Calculated properties

When K2Mn3Br2Cl6 (R-3m) is calculated with r2SCAN+U+rVV10, the largest spin moment within a sphere is 4.50 μB.

We ran r2SCAN+rVV10 on Y2InCl7 (Pnma) and found that its volume is 26.9 Å³/atom. As measured, it has a volume of 27.73 Å³/atom (diffraction).